Calculated properties

compound; space group; case; theory; remark; result; experimental value
Pt3Ni4(11-20) surface; R-3m, rhombohedral; film 4.0 angstroms in thickness; PET-OMat-S (machine-learned potential); -; surface energy 2.0 J/m²; -
ordered Ba0.25Sr0.75ZrO3; Pm, monoclinic; neutral oxygen vacancy defect (Vac_{O}) (site 1 of 8), vs. pure elements, 40 atoms/cell; r2SCAN+rVV10; -; formation energy 7.2 eV; -
Ca2Ti2SO5; Fmm2, orthorhombic; -; MACE-MPA-0 (machine-learned potential); -; "shear modulus (Hill average) 45.93 GPa; Young's modulus (Hill average) 118.0 GPa; highest zone-centre vibration of the computed cell 762.4 cm⁻¹; Poisson's ratio (Hill average) 0.284; longitudinal speed of sound in a polycrystal 6.778 km/s; transverse speed of sound in a polycrystal 3.722 km/s"; -
ScAgSe2; P-421m; neutral Ag vacancy, 32-atom cell; HSE06; -; "calculated widest gap near the Fermi level 1.268 eV; calculated gap between filled and empty levels 0.000 eV"; -
Ta2MoN3(11-20) surface; P-6m2, hexagonal; film 8.7 angstroms in thickness; PET-OMat-S (machine-learned potential); -; surface energy 2.2 J/m²; -
BSe; Fmm2, orthorhombic; 2D slab, 1 layer thick; r2SCAN+D3(BJ); -; electron affinity 2.9 eV; -
ordered Cd0.25Hg0.5Zn0.25S; R3m, rhombohedral; neutral sulfur vacancy defect (Vac_{S}) (next to 1 Hg and 3 Zn), 32 atoms per supercell; HSE06; -; "calculated widest gap near the Fermi level 1.564 eV; calculated gap between filled and empty levels 1.564 eV"; -
Ag2MnGeTe4; I-42m, tetragonal; neutral tellurium on the manganese site (Te_{Mn}), 32 atoms per supercell; PBEsol+DMFT; -; "largest lasting moment of a d shell in the paramagnet 4.166 μB; largest instantaneous moment of a d shell 4.231 μB"; -
Ag5Ge2O6; P-31m, trigonal; neutral germanium on the silver site (Ge_{Ag}) (10-fold site), vs. pure elements, 39 atoms/cell; r2SCAN; -; formation energy -0.2 eV; -
Co2PtNi3Al6; P2/m, monoclinic; -; HSE06; -; magnetic moment 0.2 μB per atom; -
6R-CaSi2; -; neutral calcium vacancy defect (Vac_{Ca}), 24 atoms per supercell; PBEsol; doubtful; density of states within about 0.4 eV of the Fermi level 0.204 states/eV per atom; -
Ca2AuN; Cmcm; (110) surface, 3.4 Å film; r2SCAN+D4; -; electron affinity 1.9 eV; -
IrSbS; Pca2_1, orthorhombic; -; PET-OMAD-S (machine-learned potential); -; volume 18 Å³ per atom; volume 18.23 Å³/atom (diffraction)
Ga2Al3; R-3m; -; PBEsol; -; calculated band gap 0.0 eV; -
ScV3B8; P6/mmm, hexagonal; neutral scandium vacancy defect (Va_{Sc}), vs. pure elements, 48 atoms/cell; HSE06; doubtful: it includes the strain energy of another functional's geometry; formation energy 4.7 eV; -
Pt3Cu2In(010) surface; Cmmm, orthorhombic; film 18.1 angstroms in thickness; r2SCAN; -; "mean distance to the nearest neighbour 2.625 Å; distance between the film's outermost nuclei 16.52 Å; shortest distance between two atoms 2.557 Å"; -
ZrSSe; P2/m; sheet, 4 layers; HSE06+D3; -; calculated band gap 1.2 eV; bulk ZrSSe (alloy, P-3m1): band gap 1.32 eV (optical absorption)
Ta5Pd; P-1, triclinic; -; r2SCAN+SOC; -; density of states within about 0.4 eV of the Fermi level 0.739 states/eV per atom; -
BiInS3; Pnma; Cd substituting for Bi, 1 in 8; r2SCAN+D3(BJ)-ATM+SOC; -; "calculated widest gap near the Fermi level 1.596 eV; calculated gap between filled and empty levels 0.000 eV"; BiInS3 (Pnma): band gap 1.3 eV (film, 500 nm, optical absorption)
LaY3Ni4O10; Pm, monoclinic; -; r2SCAN; -; elastic Debye temperature 479.0 K; -
D019 Fe3Ga; -; nickel on the iron site (Ni_{Fe}), 1/18 substitution; PBEsol+DMFT; -; "largest lasting moment of a d shell in the paramagnet 1.752 μB; largest instantaneous moment of a d shell 2.326 μB"; -
TaW3; -; (010) slab, parent-cubic {110} orientation, with a thickness of about 9 Å; SCAN+rVV10; -; density of states within about 0.2 eV of the Fermi level 0.632 states/eV per atom; -
BiSbTe3; R3m, rhombohedral; lead on the bismuth site (Pb_{Bi}), 25% Pb substitution; r2SCAN+D3(BJ); -; "lattice constant a 4.314 Å; lattice constant c 31.06 Å; mean distance from the doped site to its 6 nearest neighbours 3.188 Å; change in volume per atom -1.300 %"; -
TiW2(101) surface; I4/mmm, tetragonal; film 11.9 angstroms in thickness; LDA; -; work function 4.3 eV; -
RbScO2; I-42d; -; PBEsol; -; elastic Debye temperature 284.5 K; -
Ir4BiAs3S4; R3; -; PBEsol; -; electron effective mass 0.58 electron masses; -
PtS; P4_2/mmc, tetragonal; calcium on the platinum site (Ca_{Pt}), 1/16 substitution; HISS; -; "calculated widest gap near the Fermi level 2.069 eV; calculated gap between filled and empty levels 2.069 eV"; undoped PtS (P42/mmc): band gap 1.4 eV (powder, diffuse reflectance)
MnIr3; P6_3/mmc, hexagonal; -; r2SCAN; not the ground state; volume 14 Å³ per atom; -
CuSe2Cl; P2_1/c, monoclinic; 2D slab, thickness of 2 layers; rVV10; -; electron affinity 5.1 eV; -
LiNbO3-type ZnGeO3; R3c, rhombohedral; rhenium on the germanium site (Re_{Ge}), 1/8 substitution; r2SCAN; doubtful; substitution energy 1.3 eV; -
CdInAsS(11-20) surface; R3m, rhombohedral; film 12.7 angstroms in thickness; LDA; -; calculated smallest direct gap 0.827 eV; -
RhInBi; F-43m, cubic; iridium on the rhodium site (Ir_{Rh}), 1/8 substitution; LDA; -; density of states within about 0.4 eV of the Fermi level 0.460 states/eV per atom; -